Simulation summary

Ti₂SiC in P4/mmm, #123 (+1% [100] uniaxial strain) was studied in DFT-HSE06, where its volume equals 13.1 A^3/atom. Within rVV10, W3MoS5Se3 in P3m1 (+1.6% uniaxial strain along [11-20]) is found to have a volume of 19.8 A^3/atom. cubic perovskite CsHgCl₃ was studied in DFT-r2SCAN, where its volume equals 30.2 A^3/atom. Measurements on it find a volume of 32.20 Å³/atom (diffraction). Within PET-OMat-S+D3(BJ) (machine-learned potential), TaV₃O₁₀ in P1, #1 is found to have a volume of 10.9 A^3/atom. Si₃CGe₂ in I4̄m2, #119 was studied in DFT-HSE06, where its volume equals 17.1 A^3/atom. Ga2AlPSb2 in P3m1 was studied in LAK, where its volume equals 27.4 A^3/atom. CuAl₂Se₄ in I4̄2m, #121 was studied in PET-OMAD-S (machine-learned potential), where its volume equals 22.5 A^3/atom. wurtzite-derived Zn₂SbN₃ in Cmc2₁, #36 was studied in MS-PBEl, where its volume equals 13.2 A^3/atom. Cd₃HgZn₂Se₆ in Cm, #8 was studied in DFT-HSE06, where its volume equals 27.1 A^3/atom. Within DFT-PBEsol, CdZn₂Se₂Te in P3m1, #156 is found to have a volume of 26.1 A^3/atom. Within DFT-r2SCAN, KZrAsO₅ in C2/c, #15 is found to have a volume of 14.6 A^3/atom. orthorhombic VIr was studied in PET-OMAD-S (machine-learned potential), where its volume equals 13.4 A^3/atom. Experiment gives it a volume of 13.67 Å³/atom (diffraction). Within PBEsol+D3(BJ), diamond cubic Sn (+1% (110) biaxial strain) is found to have a volume of 34.4 A^3/atom. Experimentally, unstrained Sn (Fd-3m) has a volume of 34.19 Å³/atom (diffraction). Within DFT-HSE06, Zn₅STe₄ in R3m, #160 is found to have a volume of 27.2 A^3/atom. Within DFT-HSE06, Zr₂Fe₂Al in Immm, #71 (+3% [100] uniaxial strain) is found to have a volume of 16.1 A^3/atom. Within rVV10, TlGa₃O₄Cl₄ in Fmm2, #42 is found to have a volume of 17.8 A^3/atom.